According to GGA-PBEsol, Ag2CuTi (P4/mmm) (at 16 GPa) has an average DOS within approximately ±0.2 eV of the Fermi level of 1.267 states/eV per atom, an average Fermi velocity of 2.270 10⁵ m/s, a spin polarization near EF of 42.06 % and a max. atomic spin moment ms of 1.043 μB.
According to r²SCAN, the Co-Ni-In compound Co2NiIn (I4/mmm, tetragonal) (+1.2% biaxial strain in the (001) plane) has an average DOS within approximately ±0.2 eV of the Fermi level of 0.758 states/eV per atom, an average Fermi velocity of 3.559 10⁵ m/s, a spin polarization near EF of -56.77 % and a max. atomic spin moment ms of 1.844 μB.
At the rigid-ion Morse (force field) level, the copper aluminum titanium oxide CuAlTi2O6 (R3, rhombohedral) (-3% uniaxial strain along [1-100]) shows a lowest Γ-point phonon frequency excluding acoustic modes (imaginary reported as negative) of 113.7 cm-1.
According to LDA, the cobalt zinc oxide CoZn4O5 (P3m1, trigonal) (remark: doubtful: it includes the strain energy of another functional's geometry) has a heat of formation of -1.47 eV/atom.
At the rev-vdW-DF2 level, ordered Ga0.5Al0.5BSb2 (Pmm2, orthorhombic) (remark: doubtful) shows an average DOS within approximately ±0.2 eV of the Fermi level of 0.387 states/eV per atom.
According to EAM (force field), TaW5Mo2 (Pm) (-1% biaxial strain in the (010) plane) has a mean atomic volume of 15.9 A^3/atom.
According to SevenNet-0 (machine-learned potential), MgCdGa (I-4m2) (remark: without LO-TO splitting) has an ω_max(Γ) of 222 cm-1.
At the LDA level, an ultrathin sheet of ordered GaTe0.5Se0.25S0.25 (remark: doubtful) shows an electron affinity of 4.19 eV.
At the r²SCAN level, Pb2CO3Br2 (P4/mbm, tetragonal) (at 2.5 GPa) shows a CBM effective mass of 0.52 m_e.
At the SevenNet-0 (machine-learned potential) level, ordered SnS0.25Se0.25Te0.5 (C2/m, monoclinic) shows a lowest Γ-point phonon frequency excluding acoustic modes (imaginary reported as negative) of -64.79 cm-1.
According to GGA-PBE, Co5NaO3F5 (Cm, monoclinic) (+1.5% uniaxial strain along [010]) (remark: not the ground state) has a longest O bond length in the first coordination shell of 2.064 Å and an average transverse strain of -0.427 %.
Measurements on unstrained ZnSe (F-43m) find a shear modulus of 29.1 GPa and a Young's modulus of 71 GPa (Kodak Irtran 4). At the GGA-PBE level, the zinc selenide ZnSe (P6_3mc, hexagonal) (on the lattice of ZnS) shows a GH of 22.37 GPa, an E_VRH of 62.79 GPa, a second-order elastic constant C11 of 138.3 GPa, a second-order elastic constant C12 of 99.02 GPa and a second-order elastic constant C13 of 83.21 GPa.